DFT results

With r²SCAN, we obtain for the face-centered cubic zinc(211) surface a work function of 4.08 eV. In the lab, Zn (hcp, P63/mmc) shows a work function of 4.24 eV (polycrystal).

With r²SCAN, we obtain for Co (space group Fm-3m) a density of 9.03 g/cm³, an energy above competing phases of 6 meV/atom, a cohesive energy of 4.73 eV/atom and a states at Fermi level of 0.62 per eV per atom. Experiment gives it a density of 8.7 g/cm³ (β, fcc (A1), 291 K) and a cohesive energy of 440 kJ/mol (fcc, heat of atomization at 298 K).

With r²SCAN+rVV10, we obtain for the (021) surface of TlSeS (space group C2) a surface energy of 0.30 J/m2.

With r²SCAN+U, we obtain for CaCoSi2O6 (space group C2/c) a volume of 11.1 Å³/atom. Measurements on CaCoSi2O6 (C2/c) find a volume of 11.09 Å³/atom (diffraction).

With r²SCAN, we obtain for CaIn2O4 (space group Fd-3m) a density of 5.55 g/cm³, an energy above competing phases of 16 meV/atom and a cohesive energy of 4.85 eV/atom.

With r²SCAN, we obtain for BaPbSi2O6 (space group Cmcm) (remark: without LO-TO splitting) a highest zone-center phonon frequency of 1115 cm-1.

With r²SCAN+rVV10, with independent particles, we obtain for CoPdSb2 (space group P-3m1) a film's extinction coefficient k at 193 nm of 1.95 and a film's refractive index n at 193 nm of 1.27.

Calculations on Sr2CuTeO6 (space group I4/m) with r²SCAN+U yield a free path beyond which half of the heat is carried at 300 K by the Boltzmann equation in r2SCAN+U of 11.6 nm and a share of the heat-carrying phonons' scattering that is by four-phonon collisions at 300 K by the Boltzmann equation in r2SCAN+U of 14.0 %.

Calculations on the (0001) surface of V2CAs (space group P63/mmc) with r²SCAN yield a surface energy of 1.52 J/m2.

With r²SCAN, we obtain for the calcium pyroniobate(20-21) surface (space group P-31m) a surface energy of 0.57 J/m2.

With strained cells' stresses (r²SCAN), we obtain for chalcopyrite CuGaS2 (space group I-42d) a longitudinal modulus, as AMSET was given it of 138 GPa.

Calculations on Ag3Pb2Cl7 (space group Cm) with DD-r²SCANH with spin-orbit coupling yield an excess of the least direct gap over the band gap by DD-r2SCANH of 0.00 eV.

Calculations on Zn2SiTe4 (space group I-42m) with r²SCAN yield a lattice thermal conductivity in its best direction at 300 K by the Boltzmann equation in r2SCAN of 6.94 W/(m K).

Calculations on the SrMg4Ni(102) surface (space group Pmma) (spin-unpolarized) with r²SCAN yield a work function of 3.10 eV.

With r²SCAN, we obtain for the CsCl-type ThBi(321) surface a work function of 3.59 eV.

Calculations on Lu6WO12 (space group R-3) with r²SCAN yield a theoretical band gap of 3.05 eV.

Calculations on aluminum sulfide (space group R-3c) with a model fitted to full electron-phonon transport (PBEsol, on bands fitted to HSE06's) yield a peak power factor with holes of 16 μW/(cm K²).

With r²SCAN, we obtain for the LiErS2(0001) surface (space group R-3m) a surface energy of 0.39 J/m2.

Calculations on Cu2ZnSiTe2Se2 (space group Fmm2) with r²SCAN+rVV10 yield a density of 5.60 g/cm³, an energy above competing phases of 46 meV/atom and a cohesive energy of 3.45 eV/atom.

With phonons alone in r²SCAN, at 300 K, we obtain for ScNi3Zn9 (space group C2/m) a mean free path of electrons at 300 K in r2SCAN, with any correction for spin-orbit coupling of 7.9 nm and a phonon-limited resistivity at 300 K of 20.16 μΩ cm.

Calculations on Fe3Co4Al (space group Im-3m) with r²SCAN yield a share of the positive part of the expansion at 300 K that modes with a negative Grüneisen parameter cancel, by r2SCAN of 0.00 % and a mean linear thermal expansion at 300 K in the full quasi-harmonic approximation by r2SCAN of 8.7 10⁻⁶/K.

With r²SCAN with the coupling to phonons, we obtain for HoRhGe (space group Pnma) a Sommerfeld coefficient γ in r2SCAN, with any correction for spin-orbit coupling of 3.75 mJ/(mol K²).

Calculations on Hf5Al2C3 (space group R-3m) with Ziman's formula (on r²SCAN's electron-phonon coupling, with PBEsol's spin-orbit correction) yield a rise of the phonon-limited resistivity with temperature at 300 K of 0.392 % per K.

Calculations on GaAl3N4 (space group Pm) with an optimally tuned hybrid (PBE-based) yield a tuned share of exact exchange at short range of 26.3 % and a spread of the Wannier function that it's tuned on of 1.36 Å².